Calculated properties

PBEsol gives Rh a V/N of 14 A^3/atom. When Rh (Fm-3m) is measured, the volume is 13.75 Å³/atom (diffraction).
PBEsol predicts that cubic BaF<sub>2</sub> (P = 5 GPa) has a V/N of 18 A^3/atom. In the lab, BaF2 (Fm-3m) at ambient pressure shows a volume of 19.86 Å³/atom (diffraction).
GFN1-xTB (tight binding) predicts that GeSi3 (P3m1) (-2% biaxial strain in the (0001) plane) has a V/N of 22 A^3/atom.
MS2 gives zinc-blende BeS a V/N of 14 A^3/atom.
PBEsol gives BaAlSiH (P3m1, trigonal) (under uniaxial strain of -0.8% in the [0001] direction) a V/N of 20 A^3/atom.
RPBE predicts that TiNi<sub>2</sub>Pt (Fm-3m, cubic) has a V/N of 13 A^3/atom.
GFN1-xTB (tight binding) gives GaN a V/N of 13 A^3/atom. In the lab, GaN (P63mc) shows a volume of 11.52 Å³/atom (diffraction).
GFN1-xTB (tight binding) predicts that cubic BAs (F-43m) (at 12 GPa) has a V/N of 12 A^3/atom. In the lab, BAs (F-43m) at ambient pressure shows a volume of 13.63 Å³/atom (diffraction).